Simulation summary

| formula | space group | system | method | atomic volume [Å3/atom] | lab value |
|---|---|---|---|---|---|
| Zn8S5Se3 | P3m1 | +3% biaxial strain in the (0001) plane | PET-OMat-S+D3(BJ) (machine-learned potential) | 21 | - |
| C4 Si2 Ta3 Ti3 | P3m1, No. 156 | under biaxial strain of +3% in the (10-10) plane | SevenNet-0 (machine-learned potential) | 13 | - |
| HfWO4 | Cmmm | -1.5% biaxial strain in the (001) plane | DFT-r2SCAN | 12 | - |
| ordered Hf0.5Ti0.5C | R-3m, No. 166 | - | PET-OMat-S (machine-learned potential) | 11 | - |
| ordered CdS0.5Se0.5 | P3m1, No. 156 | - | DFT-PBEsol | 26 | - |
| Hf1 O2 | P4_2/nmc, No. 137 | under biaxial strain of +1% in the (001) plane | SevenNet-0 (machine-learned potential) | 11 | unstrained Hf1 O2 (P21/c): volume 11.53 Å³/atom (diffraction) |
| Al1 As3 Sr3 | Cmce, No. 64 | - | PET-OMAD-S (machine-learned potential) | 28 | volume 28.48 Å³/atom (200 K, diffraction) |
| B1 Cs1 Se3 | P2_1/c, No. 14 | - | DFT-PBEsol | 28 | volume 28.56 Å³/atom (diffraction) |
| Sc6GaAlN8 | P3m1 | - | DFT-PBEsol | 13 | - |
| ordered Mg0.25Cd0.5Zn0.25S | Pmmm, No. 47 | - | DFT-PBE | 19 | - |
| S4 Se3 Zn7 | R3m, No. 160 | under biaxial strain of -0.8% in the (0001) plane | DFT-r2SCAN | 21 | - |
| S2 Se2 Sn1 Ti1 | P3m1, No. 156 | under biaxial strain of +0.5% in the (0001) plane | DFT (LDA) | 21 | - |